[SCAN] BiO(IO3) (Pca21, #29): calculated smallest direct gap = 2.93 eV
[r2SCAN0] α-quartz GeO2 (P3121, #152): mean atomic volume = 13.5 A^3/atom [experimental value: volume = 13.53 Å³/atom (diffraction)]
[r2SCAN0] Ba2GaSe4 (P21/c, #14), geometry from r2SCAN plus rVV10 nonlocal correlation: calculated band gap = 2.77 eV [experimental value: band gap = 1.63 eV (UV/vis/NIR diffuse reflectance)]
[PBE0] Nd3Ni13B2 (P6/mmm) (remark: 4f moments left out): spin magnetic moment μ_S on the nickel atom = 0.81 μB
[PBEsol] Ru2TiGe (Fm-3m): cell parameter a = 6.013 angstrom [experimental value: a = 6.034 Å (polycrystal, 300 K, powder X-ray diffraction)]
[G0W0 from PBE] wurtzite CdS (P63mc), on the r2SCAN+rVV10 structure: calculated band gap = 2.22 eV [experimental value: band gap = 2.41 eV (wurtzite, 300 K)]
[r2SCAN] c-In2O3: elastic stiffness coefficient c44 = 65.1 GPa, elastic stiffness coefficient c66 = 65.1 GPa
[revPBE+D3] CuV2S4 (Fd-3m): v_L = 5.84 km s⁻¹, transverse sound velocity v_t = 2.74 km s⁻¹, θ_D = 364 K
[PBE] Bi4GeTe7 (P-3m1, #164): cell parameter a = 4.410 angstrom, unit-cell edge length c = 24.923 angstrom [experimental value: a = 4.351 Å (trigonal)]
[HSEsol] Fe2(SeO3)3 (P63/m, #176): cell parameter a = 7.894 angstrom, unit-cell edge length c = 7.273 angstrom [experimental value: a = 7.872, c = 7.326 Å (single crystal, single-crystal X-ray diffraction)]
[SCAN] ICl (P21/c, #14): formation energy from the elements = -0.25 eV/atom [experimental value: formation enthalpy = -35 kJ/mol (monoclinic)]
[r2SCAN+D4] Fe2As (P4/nmm, #129) (remark: in its own antiferromagnetic order): magnetic moment = 0.00 μ_B/atom
[r2SCANh] PrFe4P12 (Im-3) (remark: 4f moments left out): magnetic moment = 0.03 μ_B/atom
[revPBE] α-Ti2O3: spin magnetic moment μ_S on the titanium atom = 0.00 μB
[revPBE+D3] kosmochlor (NaCrSi2O6): B_0 = 120 GPa [experimental value: bulk modulus = 127.5 GPa (single crystal, single-crystal X-ray P-V data to 9.28 GPa)]
[HSE06] rutile-type RuO2 (remark: in its own antiferromagnetic order): magnetic moment = 0.00 μ_B/atom
[BLYP] Mn5Si3-type Ti5Si3: magnetic moment = 0.00 μ_B/atom
[revTPSS] LaNi (Cmcm): cell parameter a = 3.821 angstrom, unit-cell parameter b = 10.718 angstrom, unit-cell edge length c = 4.303 angstrom [experimental value: a = 3.907, b = 10.81, c = 4.396 Å (on the paper's own axes)]
[AM05] Os2Si3 (Pbcn): cell parameter a = 11.099 angstrom, unit-cell parameter b = 8.954 angstrom, unit-cell edge length c = 5.560 angstrom [experimental value: a = 11.094, b = 8.927, c = 5.551 Å (diffraction, on the paper's own axes)]
[HSE06] calcite-type VBO3: magnetic moment = 0.40 μ_B/atom [experimental value: saturation moment per atom = 0.362 μB (single crystal, static magnetisation)]
[r2SCAN+D3] cubic Laves phase GdAl2: B_0 = 85 GPa [experimental value: bulk modulus = 75.3 GPa]
[OFR2] C14 TiCr2 (P63/mmc): formation energy from the elements = -0.06 eV/atom
[RPBE] xenotime YPO4 (I41/amd) (remark: the highest of several in any direction): LO(Γ) frequency = 1115 cm-1
[r2SCAN] GdPd3 (Pm-3m, #221): formation energy from the elements = -0.84 eV/atom [experimental value: formation enthalpy = -319 kJ/mol (powder, direct synthesis calorimetry)]
[HSE06+D3] LaAu2Ge2 (I4/mmm): mean atomic volume = 19.9 A^3/atom
[r2SCAN] triclinic CuWO4: energy required to separate the solid into free neutral atoms = 5.65 eV/atom
[PBE+U] trirutile CoTa2O6 (remark: in its own antiferromagnetic order): magnetic moment = 0.00 μ_B/atom
[PET-OMATPES (a learned potential that was trained on r2SCAN), at its own relaxed structure and not DFT's] C16 Zr2Ni (I4/mcm): formation energy from the elements = -0.31 eV/atom [experimental value: formation enthalpy = -112 kJ/mol, or -0.386 eV/atom (powder, calorimetry)]
[r2SCAN0] TmPO4 (I41/amd, #141) (remark: without LO-TO splitting): highest-frequency Γ mode without LO–TO splitting = 1110 cm-1 [experimental value: highest zone-centre phonon = 1065 cm⁻¹ (single crystal, 295 K, polarised Raman scattering)]
[r2SCAN] 211 MAX phase Cr2AlC: v_L = 8.11 km s⁻¹, θ_D = 737 K [experimental value: longitudinal speed of sound = 8000 m/s (approximate, from two later studies), Debye temperature = 673 K (211 MAX phase, calorimetric)]
[r2SCAN with independent particles and G0W0's gap, at long wavelengths] ZnSe, with r2SCAN cell and atomic positions: index of refraction = 2.41, birefringence magnitude = 0.000 [experimental value: refractive index = 2.4 (at 2500 nm)]
[rVV10] spinel-type K2Hg(CN)4: B_0 = 19 GPa